C₂₆H₁₀F₄S₄ [P2₁/c], at p = 0.5 GPa by HSE06+D3(BJ) => volume 10.9 Å³ per atom [experiment: C26H10F4S4 (P21/c) at ambient pressure: volume 11.46 Å³/atom (113 K, diffraction)]
PdCoFe₄ [P4/mmm] by SevenNet-l3i5 (machine-learned potential) (remark: doubtful: it relaxed to a cell whose proportions differ from the given one's by over 8%) => volume 12.2 Å³ per atom
YNi4B [P6/mmm], at 5 GPa by DFT (PBEsol) => volume 11.7 Å³ per atom
Cu₂HfSSe₂ [C2/m] by r2SCAN meta-GGA => volume 20.2 Å³ per atom
Zr₃TiO₈ [P4̄3m], at p = 2.5 GPa by DFT (PBEsol) => volume 10.7 Å³ per atom
Lu3GaO [Pm-3m] by TM => volume 18.6 Å³ per atom
TiCo₄Ge₆ [I4̄2m] by PET-OMat-S (machine-learned potential) => volume 14.8 Å³ per atom
BeCdZnSe₃ [Imm2] by DFT (PBEsol) => volume 22.1 Å³ per atom
Li₄OBr₂ [I4/mmm] by r2SCAN meta-GGA => volume 14.9 Å³ per atom
ZnSnGePAs [P1], -2% biaxial strain parallel to (001) by PET-OMAD-S (machine-learned potential) => volume 20.9 Å³ per atom
Ba3PbO5 [P-43m] by HSE06 hybrid DFT => volume 21.2 Å³ per atom
Li₂LaSi₂ [P4/mmm] by DFT (PBEsol) => volume 19.8 Å³ per atom
BaCaTi₂O₆ [Pmm2], +1.2% biaxial strain parallel to (100) by rigid-ion Morse (force field) (remark: doubtful) => volume 12.3 Å³ per atom
ZrFe₂B₄ [Immm] by DFT (PBEsol) => volume 8.9 Å³ per atom
TiMoGe₂Si₂ [F222] by DFT (PBEsol) => volume 14.3 Å³ per atom
Tl2SeCl4Br2 [I4/mmm], -3% biaxial strain in the (001) plane by PET-OMat-S (machine-learned potential) => volume 29.5 Å³ per atom
Hg₄Ag [I4/m] by DFT (PBEsol) => volume 21.2 Å³ per atom
C₂H₄N₂S₂ [P2₁/c], at p = 3 GPa by HSE06+D3(BJ) => volume 10.4 Å³ per atom
SnGeSSe3 [P3m1], +0.8% biaxial strain in the (0001) plane by r2SCAN+D3(BJ) => volume 23.9 Å³ per atom
CaBiPO6 [P312] by SevenNet-0 (machine-learned potential) => volume 12.8 Å³ per atom
Cu2ZnGeTe4 [I-4], +0.5% uniaxial strain along [001] by PBEsol+D3(BJ)+U => volume 25.5 Å³ per atom
CsBr3 [R-3m] by DFT-LDA => volume 52.3 Å³ per atom
Zn3In3Si2TaO14 [P321] by DFT (PBEsol) => volume 12.2 Å³ per atom
AgGaSe₂ [Aem2] by DFT (PBEsol) => volume 24.5 Å³ per atom [experiment: AgGaSe2 (I-42d): volume 24.26 Å³/atom (diffraction)]